Calculated properties

When unstrained Cu2GeS3 (Cc) is measured, the band gap is 1.59 eV (exciton photoluminescence). Calculations on monoclinic Cu2GeS3 (Cc) (+1.5% biaxial strain in the (010) plane) with HSE06 yield a computed lowest direct band-gap energy E_dir of 1.260 eV, an elastic strain energy of 3.666 meV per atom and a ⟨σ∥⟩ (tension positive) of 2.065 GPa.
With LAK, we obtain for CsScS2 (R-3m) (remark: doubtful: it includes the strain energy of another functional's geometry) a formation energy of -2.0 eV/atom.
With SCAN+rVV10, we obtain for Hf₂Ir₂BiSb (P4̄m2, tetragonal) an electron effective mass m* of 0.08 m_0.
With r2SCAN+rVV10, we obtain for Ge₂BiSbSe₅ (R3m, rhombohedral) (remark: doubtful: the gap is so narrow that the bands may be crossed or inverted) a computed lowest direct band-gap energy E_dir of 0.266 eV.
With WC, we obtain for CaPtAl₂ (R3m, rhombohedral) (in the unit cell of BaPtAl₂) a density of states within about 0.2 eV of the Fermi energy of 0.514 states/eV per atom and an average vF of 5.968 10⁵ m/s.
Calculations on MgCdSi₂As₄ (I4̄, tetragonal) with PET-MAD-S 1.6 (machine-learned potential) yield a single-crystal elastic constant C44 of 45.16 GPa, a Poisson's ratio (Voigt–Reuss–Hill average) of 0.276, a vL (polycrystal) of 4.934 km s⁻¹, a polycrystalline transverse sound velocity of 2.744 km s⁻¹ and an elastic Debye temperature θD of 316.8 K.
With HSE06, we obtain for chalcopyrite CdSiAs₂ (I4̄2d, tetragonal) (under +4.5% shear between [110] and [001]) (remark: without LO-TO splitting) a highest optical phonon frequency at Γ of 399 cm⁻¹.
With HSE06, we obtain for Ru₂Rh₄In₅Ga (I4mm, tetragonal) a volume of 16 Å3/atom.
With HSE06, we obtain for In2Al3P5 (R-3m) a computed band gap of 0.0 eV.
Calculations on Al₄Te₃SeAt₄ (P1, triclinic) with HSE06+D3 (remark: without LO-TO splitting) yield a highest optical phonon frequency at Γ of 399 cm⁻¹.
Calculations on Rh₃PdGa₂ (P3̄m1, trigonal) with MN15-L yield a computed band gap of 0.0 eV.
With r2SCAN, we obtain for Y₂ScInN₄ (P4/mmm, tetragonal) ((001) plane strained biaxially by -1.5%) a min. optical phonon freq. at Γ (imag. as negative) of -202.8 cm⁻¹.
With GW (G₀W₀@r2SCAN), we obtain for SrAg₂SiSSe₃ (P1, triclinic) a computed band gap of 1.3 eV.
Calculations on Y₃BiO₄Se₂ (Amm2, orthorhombic) with revTPSS yield a directionally averaged hole effective mass (harmonic mean) of 0.647 m_0.
With TM, we obtain for NbIrCo (P6₃/mmc, hexagonal) (at p = 4 GPa) a volume of 14 Å3/atom.
Calculations on BaSr₃Cl₄F₄ (I4mm, tetragonal) with PBEsol yield a min. optical phonon freq. at Γ (imag. as negative) of 73.49 cm⁻¹, a one-third of the trace of the high-frequency dielectric tensor of 2.792, a direction-averaged n(0) of 1.671 and a refractive index difference ne − no of -0.039.